According to r2SCAN, InBS2 [R-3m] has a highest phonon frequency of 752 cm-1, a highest longitudinal phonon frequency at gamma of 752 cm-1, a mean phonon frequency of 297 cm-1, a Debye temperature of the mean phonon frequency of 570 K, a widest phonon gap of 133 cm-1 and a zero point energy of 55.3 meV/atom. At the r2SCAN level, antifluorite Mg2Sn [Fm-3m] (remark: may be too low, without LO-TO splitting) shows a highest phonon frequency of 297 cm-1. At the r2SCAN+U level, monoclinic Ba₂Mo₃O₁₀ [#12] shows a highest phonon frequency of 875 cm-1, a mean phonon frequency of 345 cm-1, a Debye temperature of the mean phonon frequency of 661 K, a widest phonon gap of 9 cm-1, a zero point energy of 64.1 meV/atom and an isochoric specific heat at 298 K of 0.400 J/(g K). According to r2SCAN+U, triclinic MgTaV₂O₆ [#1] has a highest phonon frequency of 719 cm-1, a highest longitudinal phonon frequency at gamma of 719 cm-1, a mean phonon frequency of 375 cm-1, a Debye temperature of the mean phonon frequency of 719 K, a widest phonon gap of 15 cm-1 and a zero point energy of 69.7 meV/atom. At the r2SCAN+U level, MgMnSbO6 [P-31c] (remark: may be too low, without LO-TO splitting) shows a highest phonon frequency of 673 cm-1. At the r2SCAN+rVV10 level, rhombohedral Ca₂TeSe [#166] shows a highest phonon frequency of 246 cm-1, a highest longitudinal phonon frequency at gamma of 246 cm-1, a mean phonon frequency of 139 cm-1, a Debye temperature of the mean phonon frequency of 267 K, a widest phonon gap of 7 cm-1 and a zero point energy of 25.9 meV/atom. According to r2SCAN+rVV10, tetragonal YBi₂Cu₂O₄Se₂ [#139] has a highest phonon frequency of 576 cm-1, a mean phonon frequency of 228 cm-1, a Debye temperature of the mean phonon frequency of 437 K, a widest phonon gap of 0 cm-1, a zero point energy of 42.4 meV/atom and an isochoric specific heat at 298 K of 0.282 J/(g K). In experiments on YBi2Cu2O4Se2 (I4/mmm), the Debye temperature is 239 K (from the low-temperature heat capacity, on a polycrystal). According to r2SCAN+U, hexagonal titanium monoxide [#189] (remark: may be too low, without LO-TO splitting) has a highest phonon frequency of 599 cm-1. According to r2SCAN, monoclinic Mg₂BN₂Br [#15] has a highest phonon frequency of 1831 cm-1, a highest longitudinal phonon frequency at gamma of 1831 cm-1, a mean phonon frequency of 436 cm-1, a Debye temperature of the mean phonon frequency of 836 K, a widest phonon gap of 641 cm-1 and a zero point energy of 81.0 meV/atom. According to r2SCAN, tetragonal Hf₂Al [#140] has a highest phonon frequency of 419 cm-1, a mean phonon frequency of 168 cm-1, a Debye temperature of the mean phonon frequency of 323 K, a widest phonon gap of 82 cm-1, a zero point energy of 31.3 meV/atom and an isochoric specific heat at 298 K of 0.182 J/(g K). According to r2SCAN, monoclinic Sr₂YAg₅S₆ [#12] has a highest phonon frequency of 341 cm-1, a highest longitudinal phonon frequency at gamma of 341 cm-1, a mean phonon frequency of 146 cm-1, a Debye temperature of the mean phonon frequency of 279 K, a widest phonon gap of 16 cm-1 and a zero point energy of 27.1 meV/atom. At the r2SCAN level, bct indium shows a highest phonon frequency of 113 cm-1, a mean phonon frequency of 60 cm-1, a Debye temperature of the mean phonon frequency of 115 K, a widest phonon gap of 0 cm-1, a zero point energy of 11.1 meV/atom and an isochoric specific heat at 298 K of 0.215 J/(g K). In the lab, it shows a Debye temperature of 108 K (low-temperature value). At the r2SCAN+rVV10 level, MoO2Cl2·H2O [Pmn21] shows a highest phonon frequency of 3734 cm-1, a highest longitudinal phonon frequency at gamma of 3734 cm-1, a mean phonon frequency of 644 cm-1, a Debye temperature of the mean phonon frequency of 1235 K, a widest phonon gap of 2017 cm-1 and a zero point energy of 119.7 meV/atom. According to r2SCAN, rhombohedral beta-copper(I) thiocyanate has a highest phonon frequency of 2207 cm-1, a highest longitudinal phonon frequency at gamma of 2207 cm-1, a mean phonon frequency of 425 cm-1, a Debye temperature of the mean phonon frequency of 815 K, a widest phonon gap of 1386 cm-1 and a zero point energy of 79.0 meV/atom. At the r2SCAN level, trigonal cesium scandium molybdate [#164] shows a highest phonon frequency of 990 cm-1, a mean phonon frequency of 355 cm-1, a Debye temperature of the mean phonon frequency of 681 K, a widest phonon gap of 371 cm-1, a zero point energy of 66.1 meV/atom and an isochoric specific heat at 298 K of 0.458 J/(g K). According to r2SCAN+U, monoclinic Cs₂NaVF₆ [#12] has a highest phonon frequency of 560 cm-1, a highest longitudinal phonon frequency at gamma of 558 cm-1, a mean phonon frequency of 216 cm-1, a Debye temperature of the mean phonon frequency of 415 K, a widest phonon gap of 93 cm-1 and a zero point energy of 40.2 meV/atom. At the r2SCAN+U level, monoclinic Ga₂V₄O₉ [#15] shows a highest phonon frequency of 704 cm-1, a highest longitudinal phonon frequency at gamma of 692 cm-1, a mean phonon frequency of 381 cm-1, a Debye temperature of the mean phonon frequency of 730 K, a widest phonon gap of 0 cm-1 and a zero point energy of 70.8 meV/atom. At the r2SCAN level, tetragonal Ba₃Ti₂S₇ [#139] (remark: has imaginary modes; may be too low, without LO-TO splitting) shows a highest phonon frequency of 426 cm-1. According to r2SCAN, trigonal Sr₂Mg₁₂Sn₇ [#147] (remark: has imaginary modes; may be too low, without LO-TO splitting) has a highest phonon frequency of 269 cm-1. According to r2SCAN+rVV10, monoclinic Ir(SO₄)₂ [#12] (remark: has imaginary modes; may be too low, without LO-TO splitting) has a highest phonon frequency of 1377 cm-1. At the r2SCAN level, monoclinic InAl₂SnS₆ [#15] (remark: has imaginary modes; may be too low, without LO-TO splitting) shows a highest phonon frequency of 465 cm-1. At the r2SCAN level, monoclinic lithium superoxide [#14] (remark: has imaginary modes; may be too low, without LO-TO splitting) shows a highest phonon frequency of 1246 cm-1. At the r2SCAN+rVV10 level, MgInGaSe4 [I-4] shows a highest phonon frequency of 312 cm-1, a highest longitudinal phonon frequency at gamma of 312 cm-1, a mean phonon frequency of 161 cm-1, a Debye temperature of the mean phonon frequency of 310 K, a widest phonon gap of 15 cm-1 and a zero point energy of 30.0 meV/atom. At the r2SCAN+U level, triclinic BaMo(BO₃)₂ [#2] shows a highest phonon frequency of 1411 cm-1, a highest longitudinal phonon frequency at gamma of 1409 cm-1, a mean phonon frequency of 500 cm-1, a Debye temperature of the mean phonon frequency of 959 K, a widest phonon gap of 222 cm-1 and a zero point energy of 92.9 meV/atom.